DFT results

[GW (G0W0@PBE)] rocksalt SrSe, under uniaxial strain of -0.8% in the [110] direction: theoretical minimum direct band gap = 4.054 eV [experimental value: unstrained SrSe (NaCl structure, Fm-3m): smallest direct gap 4.47 eV (2 K, at X)]
[r²SCANh] B3 BeSe: theoretical minimum direct band gap = 5.742 eV [experimental value: smallest direct gap 5.5 eV (zincblende, direct gap at zone centre)]
[HSE06@PBE] InAl2N3 [I-4m2], -3% biaxial strain in the (001) plane: theoretical minimum direct band gap = 2.954 eV
[GGA-PBEsol] zircon-type ScPO4 [I41/amd]: theoretical minimum direct band gap = 4.951 eV
[HSE06@PBE] AlB2P2As [I-4m2], under uniaxial strain of +1% in the [001] direction: theoretical minimum direct band gap = 1.471 eV
[r²SCAN+D3(BJ)] CsSnP [P4/nmm]: theoretical minimum direct band gap = 1.230 eV
[PBE+D3(BJ)+SOC] NaInSe2 [R-3m], -1.2% equibiaxial strain in (0001): theoretical minimum direct band gap = 1.331 eV
[DFT-LDA] beta-Li3Sb, -1.6% equibiaxial strain in (001): theoretical minimum direct band gap = 2.615 eV [experimental value: Li3Sb (Fm-3m): smallest direct gap 3.1 eV (film, optical)]
[LDA+SOC] berndtite (SnS2) [P-3m1], under uniaxial strain of -0.75% in the [1-100] direction: theoretical minimum direct band gap = 1.557 eV [experimental value: unstrained SnS2 (CdI2 type (C6), P-3m1): smallest direct gap 2.88 eV (direct transition, optical absorption)]
[HSE06@PBE] zincblende ZnSe [F-43m], +2.4% equibiaxial strain in (001): theoretical minimum direct band gap = 2.150 eV [experimental value: unstrained ZnSe (F-43m): band gap 2.67 eV (300 K, direct)]
[HSEsol] B3 BeTe, +1.2% equibiaxial strain in (110): theoretical minimum direct band gap = 4.258 eV [experimental value: unstrained BeTe (zinc blende, F-43m): smallest direct gap 4.1 eV (300 K, optical reflection)]
[HSE06@PBE] 3C-SiC, external pressure of 2 GPa: theoretical minimum direct band gap = 5.783 eV [experimental value: SiC (cubic, F-43m) at ambient pressure: smallest direct gap 6.0 eV (300 K)]